First-principles data

| crystal | symmetry | system | method | remark | result | measured |
|---|---|---|---|---|---|---|
| triclinic AlCu | No. 2 | uniaxial strain ε = -1% along [001] | r2SCAN meta-GGA | - | lattice parameter along the a axis 4.064 Å; b 6.326 Å; c-axis length 6.269 Å; calculated density 5.524 g cm⁻³; mean nearest-neighbour distance 2.439 Å; d_min(Al–first shell) 2.376 Å | unstrained AlCu (body-centered orthorhombic): density = 5.13 g/cm³ |
| zinc-blende GaN | No. 216 | uniaxial strain ε = +0.8% along [001] | PET-OMAD-S (machine-learned potential) | without LO-TO splitting | top zone-centre optical mode 530 1/cm | unstrained GaN (F-43m): highest zone-centre phonon = 552 cm⁻¹ |
| monoclinic Au7Zn | No. 10 | - | MACE-MPA-0 (machine-learned potential) | - | formation energy from the elements -0.05 eV per atom | - |
| trigonal In4P3Sb | No. 156 | - | GFN1-xTB (tight binding) | without LO-TO splitting | top zone-centre optical mode 340 1/cm | - |
| B3 ZnO | - | biaxially strained by +1.5% in the (111) plane | DFT-LDA | without LO-TO splitting | top zone-centre optical mode 389 1/cm | unstrained ZnO (P63mc): highest zone-centre phonon = 551.7 cm⁻¹ (single crystal, 10 K, inelastic neutron scattering) |
| tetragonal LuNbO4 | No. 115 | pressurized to 20 GPa | PET-MAD-S 1.6 (machine-learned potential) | - | volume per atom 10.1 Å³ per atom | - |
| hexagonal Ta3V7Si6 | No. 189 | - | DFT (PBE) | - | electronic density of states near the Fermi level (within about 0.4 eV) 0.756 states/eV per atom | - |
| cubic BaSrHfSnO6 | No. 216 | - | DFT (PBE) | - | calculated density 7.163 g cm⁻³; mean nearest-neighbour distance 2.247 Å; lattice parameter along the a axis 8.307 Å; average Sn-site bond length (6 nearest neighbors) 2.080 Å | - |
| trigonal Mg2ZnO3 | No. 164 | - | DFT-LDA | - | lowest zone-center optical phonon frequency (negative if imaginary) 148.5 1/cm; mean high-frequency relative permittivity 3.623; directionally averaged long-wavelength refractive index 1.903; birefringence Δn (n_e − n_o) -0.021 | - |
| CoCl2 | - | 2D sheet | rVV10 | - | formation energy from the elements -0.71 eV per atom | - |
| tetragonal Ba2SnZrO6 | No. 123 | - | HSE06 hybrid DFT | - | calculated smallest direct gap 4.203 eV | BaZr0.5Sn0.5O3 (alloy, Pm-3m): band gap = 4.2 eV (UV-vis diffuse reflectance at room temperature) |
| orthorhombic Sn3MgO4 | No. 38 | - | PBE+D3(BJ) | - | reciprocal of the direction-averaged inverse hole effective mass 0.883 m_e | - |
| rhombohedral GaAlO3 | No. 160 | under biaxial strain of +1.6% in the (11-20) plane, other dimensions fixed | MACE-MPA-0 (machine-learned potential) | - | E(ε) − E(0) 6.684 meV/atom; average in-plane normal stress (+ tensile, − compressive) 6.555 GPa | - |
| Ni2GaSb | Pmn21 | -1.2% uniaxial strain along [001] | DFT (PBEsol) | - | distance from Ni to its farthest first-shell neighbor 3.036 Å; average lateral strain 0.403 % | - |
| Ag6ZnTl | P4/mmm | - | PET-OMAD-S (machine-learned potential) | - | lowest zone-center optical phonon frequency (negative if imaginary) 57.62 1/cm | - |
| monoclinic Mg2Sn2S3Se | No. 8 | - | HSE06@PBE | - | calculated band gap E_g 1.21 eV | - |
| monoclinic Ag2Cu3NiSn2 | No. 6 | uniaxial strain ε = -3% along [010] | DFT (PBE) | - | electronic density of states near the Fermi level (within about 0.2 eV) 0.399 states/eV per atom; E(ε) − E(0) 3.166 meV/atom; axial stress under uniaxial loading (tensile positive) -2.198 GPa | - |
| orthorhombic MgH2 | No. 74 | initial structure: Imma | LAK | - | calculated smallest direct gap 3.165 eV | - |
| ZrN | P63/mmc | started as NiAs type | DFT (PBE) | - | electronic density of states near the Fermi level (within about 0.4 eV) 0.364 states/eV per atom | - |
| rhombohedral ZrWN2 | No. 166 | - | r2SCAN meta-GGA | - | electronic density of states near the Fermi level (within about 0.2 eV) 0.444 states/eV per atom; ⟨v_F⟩ 6.227 10⁵ m/s | - |
| TaS2 | - | 2D sheet | DFT (PBE) | - | total density of states (TDOS) at E_F 0.472 states/eV per atom | - |
| orthorhombic HfSi | No. 65 | - | DFT (PBE) | - | electronic density of states near the Fermi level (within about 0.2 eV) 0.422 states/eV per atom | - |
| hexagonal CrVTe4 | No. 187 | - | rev-vdW-DF2 | - | total magnetic moment per atom 0.14 μB per atom | - |
| triclinic CuGa2Al3O8 | No. 1 | - | r2SCAN meta-GGA | - | m_e* 0.53 m_e | - |